Calculated properties

GGA-PBE gives tetragonal GeSi5 (I-4m2, tetragonal) (-0.75% (001) biaxial strain) an out-of-plane strain normal to (001) of 0.553 %. GGA-PBE gives cubic CdTe (+0.5% (110) biaxial strain) (remark: without LO-TO splitting) a highest Γ-point phonon frequency of 135 cm-1. As measured, unstrained CdTe (F-43m) has a highest zone-centre phonon of 141 cm⁻¹ (Raman scattering). GGA-PBEsol gives orthorhombic MnFeP2 (Pmn21, orthorhombic) (applied [001]–[100] shear of +2.25%) a magnetic moment per atom of 0.22 μB/atom. PBE+U predicts that orthorhombic BaCa2Mn2O7 (Cmcm, orthorhombic) has a maximum spin magnetic moment on a single atom of 3.020 μB. GGA-PBEsol predicts that HfZrO4 (Cmmm) (+0.8% uniaxial strain along [001]) has a strain energy of 0.860 meV atom⁻¹ and a uniaxial stress σ (positive in tension) of 2.930 GPa. GGA-PBE gives trigonal GeVCSn (P3m1, trigonal) a magnetic moment per atom of 0.36 μB/atom. GGA-PBEsol gives ScInAlN3 (Cm) a me* of 0.46 m_0. GGA-PBE predicts that cubic SrTiO3 (Pm-3m) (+1% uniaxial strain along [001]) (remark: doubtful) has a softest optical mode frequency at q = 0 (negative if unstable) of -170.0 cm-1. GGA-PBE gives Ni (Fd-3m) a K0 of 170 GPa. Measurements on Ni (Fm-3m) find a bulk modulus of 190 GPa (polycrystal, 300 K). PET-MAD-S 1.6 (machine-learned potential) predicts that WMoO6 (P21/m) (P21/m order with 33% unlike pairs) (remark: doubtful: it includes the strain energy of another functional's geometry) has an energy relative to the P21/m ordering with 0% unlike pairs of 0.321 meV atom⁻¹. PW91 gives cubic RbBiO3 (Pm-3m, cubic) an electronic density of states near the Fermi level (within about 0.2 eV) of 0.479 states/eV per atom. optB88-vdW gives rhombohedral TlAlSSe (R3m, rhombohedral) a cell volume per atom of 23.0 A^3/atom.